{"compound": "MgAlInS4", "space_group": "Imma", "method": "PET-OMAD-S (machine-learned potential)", "ΔEf [eV/atom]": -1.03}
{"compound": "CoNi3Si8 (cobalt nickel silicide)", "space_group": "No. 47", "system": "Zn replacing Ni (site 2 of 2), sublattice concentration 1/6", "method": "GGA-PBEsol", "remark": "doubtful: it includes the strain energy of another functional's geometry", "substitution energy [eV]": 3.28}
{"compound": "ordered NaCl0.5Br0.5", "space_group": "No. 166", "system": "neutral Cl vacancy defect, 28-atom simulation cell", "method": "vdW-DF", "net magnetic moment of the simulation cell (spin only) [μ_B]": 1, "highest spin moment of any atom [μ_B]": 0.134}
{"compound": "ordered Ge0.5Si0.5O2", "space_group": "No. 109", "system": "Sb replacing Ge, sublattice concentration 1/6", "method": "DFT-LDA", "computed max. energy gap near EF [eV]": 2.076, "computed occupied-unoccupied gap [eV]": 0.000}
{"compound": "silver copper sulfide", "space_group": "No. 63", "method": "GGA-PBEsol", "cell parameter a [Å]": 3.905, "b lattice parameter [Å]": 6.728, "c-axis length [Å]": 8.051, "experiment": "a = 4.06, b = 6.66, c = 7.99 Å (diffraction, on the paper's own axes)"}
{"compound": "ordered Hf0.5Zr0.5S2", "space_group": "No. 10", "method": "PBE+D3(BJ)", "cell parameter a [Å]": 5.735, "b lattice parameter [Å]": 3.618, "c-axis length [Å]": 6.262, "crystallographic density Dx [g cm⁻³]": 5.087, "average distance from each atom to its closest neighbor [Å]": 2.539, "conventional-cell β [deg]": 90.03}
{"compound": "GeSi2N4", "space_group": "Cc", "method": "GGA-PBE", "cell parameter a [Å]": 6.580, "b lattice parameter [Å]": 9.398, "c-axis length [Å]": 5.724}
{"compound": "PbFCl-type zirconium oxysulfide", "system": "(100) face, 3.6 Å thin film", "method": "DFT-LDA", "EA [eV]": 4.77}
{"compound": "ζ-niobium pentoxide", "system": "Cl replacing O (next to 3 Nb), sublattice concentration 1/20", "method": "GGA-PBEsol", "cell parameter a [Å]": 12.98, "b lattice parameter [Å]": 4.991, "c-axis length [Å]": 5.631, "doped-site bond distance d_avg, averaged over the 3 nearest neighbours [Å]": 2.444, "relative change in volume per atom [%]": 5.434}
{"compound": "Ge2Se2SnTe", "space_group": "No. 156", "method": "MACE-MPA-0 (machine-learned potential)", "Voigt–Reuss–Hill shear modulus [GPa]": 13.30, "VRH-averaged elastic modulus E [GPa]": 34.57, "single-crystal elastic constant C11 [GPa]": 68.60, "single-crystal elastic constant C12 [GPa]": 21.96, "single-crystal elastic constant C13 [GPa]": 21.93, "single-crystal elastic constant C33 [GPa]": 25.09}
{"compound": "titanium tribromide", "system": "Pb replacing Ti in a sheet, sublattice concentration 1/8", "method": "revPBE", "net magnetic moment of the simulation cell (spin only) [μ_B]": 6, "highest spin moment of any atom [μ_B]": 0.737}
{"compound": "cubic perovskite barium ruthenate", "system": "Pb replacing Ba, sublattice concentration 1/7", "method": "GGA-PBEsol", "density of states N(E) averaged over approximately EF ± 0.4 eV [states/eV per atom]": 0.652, "spin polarization ratio near the Fermi energy [%]": 0.12, "net magnetic moment of the simulation cell (spin only) [μ_B]": 9.68, "highest spin moment of any atom [μ_B]": 0.778}
{"compound": "ordered Mg0.8Zn0.2O", "space_group": "No. 12", "system": "neutral Zn-on-Mg antisite (site 2 of 2), 30-atom simulation cell, with respect to the elemental phases", "method": "MACE-MPA-0 (machine-learned potential)", "E_form [eV]": 2.78}
{"compound": "ScTiB4", "space_group": "Immm", "method": "PET-OMat-S (machine-learned potential)", "B0 [GPa]": 208}
{"compound": "ordered ZnS0.5Se0.5", "space_group": "No. 160", "method": "HSE06 hybrid DFT", "computed bandgap energy [eV]": 2.50}
{"compound": "gold", "space_group": "No. 225", "system": "(111) face, 12.0 Å thin film", "method": "DFT-LDA", "remark": "doubtful: it includes the strain energy of another functional's geometry", "specific surface energy [J/m^2]": 1.22, "experiment": "Au (Fm-3m): mean surface energy = 1.41 J/m² (at melting point, in vacuum, zero creep)"}